rock salt calcium selenide (Fm$\bar{3}$m, cubic), +2.4% equibiaxial strain in (001)
functional: GW (G0W0 from PBE)
theoretical energy gap: 3.68 eV
lab value: unstrained CaSe (Fm-3m): band gap = 3.85 eV

half-Heusler LiCdAs (F$\bar{4}$3m, cubic)
functional: hybrid DFT (HSE06)
theoretical energy gap: 0.80 eV

w-boron nitride, +2.25% shear, axes [11$\bar{2}$0] and [0001]
functional: GW (G0W0 from PBEsol)
theoretical energy gap: 6.71 eV
lab value: unstrained BN (h-BN, P63/mmc): band gap = 5.9 eV (approximate)

ZnLa (Pm-3m)
functional: DFT (r2SCAN)
theoretical energy gap: 0.00 eV
lab value: band gap = 0 eV (B2, a metal, no gap)

α-scandium, at 6 gigapascals
functional: DFT (r2SCAN)
theoretical energy gap: 0.00 eV
lab value: Sc (P63/mmc) at ambient pressure: band gap = 0 eV (a metal, no gap)

zinc blende gallium arsenide
functional: HSE06@PBE
theoretical energy gap: 1.25 eV
lab value: band gap = 1.4 eV (cubic, 298 K)

silver bifluoride (R$\bar{3}$m, rhombohedral), at the lattice parameters of NaHF$_2$
functional: DFT-PBE
theoretical energy gap: 1.42 eV

rutile magnesium fluoride (P4$_2$/mnm, tetragonal), at 2 gigapascals
functional: PBE+D3(BJ)
theoretical energy gap: 7.16 eV
lab value: MgF2 (P42/mnm) at ambient pressure: band gap = 12.4 eV (reflectance)

ordered ZnS$_{0.5}$Se$_{0.5}$ (P$\bar{4}$m2, tetragonal), (001) in-plane biaxial strain of +4.5%, no out-of-plane cell relaxation
functional: GW (G0W0 from PBE)
theoretical energy gap: 2.20 eV

cubic boron arsenide (F$\bar{4}$3m, cubic), +1.5% equibiaxial strain in (001)
functional: PBE+D3(BJ)
theoretical energy gap: 0.93 eV
lab value: unstrained BAs (cubic (zinc blende), F-43m): band gap = 1.82 eV (single crystal, 300 K, UV-visible absorption)

NbAsP (Cm, monoclinic)
functional: DFT-PBEsol
theoretical energy gap: 0.00 eV

InN (F-43m)
functional: HSEsol
theoretical energy gap: 0.47 eV
lab value: band gap = 0.61 eV (zincblende, direct)

rock salt scandium arsenide (Fm$\bar{3}$m, cubic), (001) in-plane biaxial strain of +2%, no out-of-plane cell relaxation
functional: PW91
theoretical energy gap: 0.00 eV
lab value: unstrained ScAs (Fm-3m): band gap = 0 eV (metallic, no gap)

SrAlSiH (P3m1, trigonal), (0001) in-plane biaxial strain of -2.25%, no out-of-plane cell relaxation
functional: GW (G0W0 from PBE)
theoretical energy gap: 1.05 eV
lab value: unstrained SrAlSiH (P3m1): optical gap = 0.63 eV (at an unstated temperature, by optical absorption)

NaInS2 (C2/m)
functional: WC
theoretical energy gap: 1.79 eV
lab value: NaInS2 (R-3m): band gap = 2.3 eV

ordered AlP$_{0.5}$As$_{0.5}$ (P$\bar{4}$m2, tetragonal)
functional: DFT-PBEsol
theoretical energy gap: 1.32 eV

Cd2SeS (Cm)
functional: HSE06@PBE
theoretical energy gap: 1.71 eV

wurtzite BeO (P63mc), -1% biaxial strain in the (0001) plane
functional: DFT (r2SCAN)
theoretical energy gap: 8.70 eV
lab value: unstrained BeO (wurtzite, P63mc): band gap = 10.6 eV

AlBNP (P3m1), -1.5% uniaxial strain along [1-100]
functional: hybrid DFT (HSE06)
theoretical energy gap: 1.83 eV

In2NP (R3m)
functional: BLYP
theoretical energy gap: 0.00 eV

face-centered cubic gold, +2% equibiaxial strain in (001)
functional: DFT (LDA)
theoretical energy gap: 0.00 eV
lab value: unstrained Au (Fm-3m): band gap = 0 eV (a metal, no gap)

Cs4ClF3 (Pm-3m)
functional: DFT (LDA)
theoretical energy gap: 4.86 eV

ordered CaSe$_{0.5}$S$_{0.5}$ (P4/mmm, tetragonal)
functional: DFT-PBE
theoretical energy gap: 2.11 eV

hawleyite (cadmium sulfide), +4.5% equibiaxial strain in (001)
functional: DFT-PBEsol
theoretical energy gap: 0.78 eV
lab value: unstrained CdS (sphalerite, F-43m): band gap = 2.4 eV

InAl$_2$BN$_4$ (P$\bar{4}$2m, tetragonal)
functional: DFT-PBEsol
theoretical energy gap: 1.97 eV

rock-salt SrS (Fm-3m)
functional: DFT-PBE
theoretical energy gap: 2.58 eV
lab value: band gap = 4.1 eV (298 K)

rock-salt BaS (Fm-3m)
functional: HSE06@PBE
theoretical energy gap: 3.03 eV
lab value: band gap = 4.0 eV

KZnP (P$\bar{6}$m2, hexagonal), at the lattice parameters of KZnAs
functional: HSE06@PBE
theoretical energy gap: 1.41 eV

cadmium oxide (Fm$\bar{3}$m, cubic), +0.75% equibiaxial strain in (111)
functional: DFT-PBEsol
theoretical energy gap: 0.00 eV
lab value: unstrained CdO (Fm-3m): optical gap = 2.1 eV (mostly optical gaps, may exceed electronic gap)

cadmium diarsenide (I4$_1$22, tetragonal), at 1.5 gigapascals
functional: HSE06@PBE
theoretical energy gap: 0.91 eV
lab value: CdAs2 (tetragonal, I4122) at ambient pressure: band gap = 1.0 eV

3C-silicon carbide, -0.5% equibiaxial strain in (001)
functional: HSEsol
theoretical energy gap: 2.14 eV
lab value: unstrained SiC (3C, zincblende, F-43m): band gap = 2.4 eV (298 K)

galena (lead sulfide), +3.6% equibiaxial strain in (001)
functional: GW (G0W0 from PBE)
theoretical energy gap: 0.91 eV
lab value: unstrained PbS (Fm-3m): band gap = 0.4 eV (298 K)